Calculated properties

Q: What does r2SCAN meta-GGA give for Cd1 O1 in P42/mnm?
A: The density is 6.280 g/cm³, the mean distance to the nearest neighbour is 2.164 Å, the lattice constant a is 6.089 Å, the lattice constant c is 3.663 Å and the mean distance from the Cd site to its 4 nearest neighbours is 2.197 Å.
As measured, Cd1 O1 (Fm-3m) has a density of 8.15 g/cm³ (293 K, crystalline).

Task: estimate the DFT (PBEsol) result for WMoN2 in P-3m1 (+1% uniaxial strain along [0001]).
Answer: lattice constant a 2.822 Å, lattice constant c 5.758 Å, density 12.87 g/cm³, mean distance to the nearest neighbour 2.172 Å, shortest distance from W to its first shell of neighbours 2.170 Å and longest distance from W to its first shell of neighbours 2.170 Å

Task: estimate the DFT (PBEsol) result for a nanosheet of Sr1 Te6 Zr1 (+0.75% equibiaxial in-plane strain) (remark: doubtful).
Answer: work function 4.47 eV

Q: What does DFT (PBEsol) give for CuZn5O6 in P3m1?
A: The largest spin moment on one atom is 0.232 μB.

Task: estimate the DFT-LDA result for a nanosheet of S3 Se1 W2 (+1% uniaxial strain along the shortest lattice vector) (remark: doubtful).
Answer: electron affinity 3.81 eV

Q: What does DFT-LDA give for As1 Br1 Cd2 in R-3m?
A: The lowest optical phonon at the zone centre (negative if imaginary) is 38.89 cm⁻¹.

Task: estimate the DFT (PBEsol) result for ScInN2 in R-3m.
Answer: lowest optical phonon at the zone centre (negative if imaginary) 133.3 cm⁻¹

Task: estimate the DFT (PBE) result for K2Ca2AsP in P4mm.
Answer: elastic constant C33 38.44 GPa, elastic constant C44 5.95 GPa, Poisson's ratio (Hill average) 0.297, longitudinal speed of sound in a polycrystal 4.124 km/s, transverse speed of sound in a polycrystal 2.215 km/s and elastic Debye temperature 229.8 K

Task: estimate the DFT (PBEsol) result for Co1 Mn1 Ni2 in Pmmm (uniaxial strain ε = -2% along [100]).
Answer: density of states within about 0.4 eV of the Fermi level 1.290 states/eV per atom, largest spin moment on one atom 2.772 μB, energy relative to the unstrained cell 4.199 meV/atom and uniaxial stress, positive in tension -6.270 GPa

Q: What does optB88-vdW give for Al1 Cu2 Ir1 in R3m?
A: The formation energy is -0.24 eV/atom.

Q: What does r2SCAN meta-GGA give for Bi1 Ca1 Pt1 in P-6m2 (at a pressure of 2 GPa)?
A: The density of states within about 0.2 eV of the Fermi level is 0.260 states/eV per atom and the mean Fermi velocity is 8.195 10⁵ m/s.

Task: estimate the DFT (PBEsol) result for B1 Ga1 N2 in P3m1.
Answer: bulk modulus 245 GPa

Q: What does r2SCAN meta-GGA give for In4 N2 P1 Sb1 in Cm ((001)-plane biaxial strain: -1%)?
A: The lattice constant a is 13.43 Å, the lattice constant b is 3.779 Å, the lattice constant c is 7.005 Å, the density is 6.036 g/cm³, the mean distance to the nearest neighbour is 2.293 Å and the shortest distance from Sb to its first shell of neighbours is 2.700 Å.

Q: What does DFT (PBEsol) give for As4 In5 P1 in Cm?
A: The formation energy is -0.19 eV/atom.

Q: What does PET-MAD-S 1.6 (machine-learned potential) give for cubic BaZrO3 in Pm-3m (+1.2% uniaxial strain along [111])?
A: The energy relative to the unstrained cell is 1.413 meV/atom and the uniaxial stress, positive in tension is 2.552 GPa.

Task: estimate the DFT (PBEsol) result for C3 Ta1 Ti1 W1 in P3m1.
Answer: volume 10.4 Å³/atom

Task: estimate the rev-vdW-DF2 result for 3R graphite (C) (C2/m starting geometry).
Answer: volume 8.7 Å³/atom
As measured, it has a volume of 8.74 Å³/atom (diffraction).

Task: estimate the PBE+D3(BJ) result for inverse spinel MgGa2O4 in Imma (remark: doubtful).
Answer: hole mass (harmonic mean over directions) 0.890 m_e

Task: estimate the PBE+U result for Au2 Co1 F7 Ga1 in Imma.
Answer: magnetic moment 0.27 μB/atom

Q: What does MACE-MPA-0 (machine-learned potential) give for BaTiS3 in R3m?
A: The formation energy is -1.63 eV/atom.

Task: estimate the DFT-LDA result for Co1 Fe2 Ni1 in P4/mmm (uniaxial strain ε = -2.25% along [100]).
Answer: calculated band gap 0.00 eV

Q: What does r2SCAN meta-GGA give for C1 Hf1 N1 Zr1 in P4/mmm?
A: The elastic Debye temperature is 630.3 K.

Task: estimate the rigid-ion Morse (force field) result for Mg2 O5 Zn3 in Imm2 (uniaxial strain ε = -1% along [100]).
Answer: volume 11.8 Å³/atom

Q: What does rev-vdW-DF2+U give for Mn1 Sb2 Sr1 in I-4m2 (at a pressure of 8 GPa)?
A: The calculated band gap is 0.00 eV.

Task: estimate the DFT (PBE) result for Ga3 N2 P1 in P3m1 (remark: doubtful: it includes the strain energy of another functional's geometry).
Answer: formation energy -0.16 eV/atom

Q: What does DFT (PBE) give for N5 Nb3 Ru2 in R-3m (at a pressure of 6 GPa)?
A: The calculated band gap is 0.00 eV.

Q: What does PBE+D3(BJ) give for Pt1 Te4 V1 in C2/m?
A: The formation energy is -0.27 eV/atom.

Task: estimate the r2SCAN meta-GGA result for Ge2 Pd1 Pt5 Si1 in Pm.
Answer: density of states within about 0.2 eV of the Fermi level 0.220 states/eV per atom

Q: What does r2SCAN meta-GGA give for As1 Bi3 Ga2 In2 in Imm2 (at a pressure of 0.5 GPa)?
A: The volume is 28.3 Å³/atom.

Task: estimate the DFT (PBE) result for Ge3 Si7 in Cm.
Answer: hole mass (harmonic mean over directions) 0.173 m_e

Task: estimate the r2SCAN meta-GGA result for a nanosheet of Pt1 Se2.
Answer: ionization potential 5.96 eV

Q: What does DFT (PBEsol) give for Cd2 Co3 Cu3 N2 in P-4m2?
A: The density of states within about 0.2 eV of the Fermi level is 0.450 states/eV per atom, the spin polarisation near the Fermi level is -18.26 % and the largest spin moment on one atom is 0.880 μB.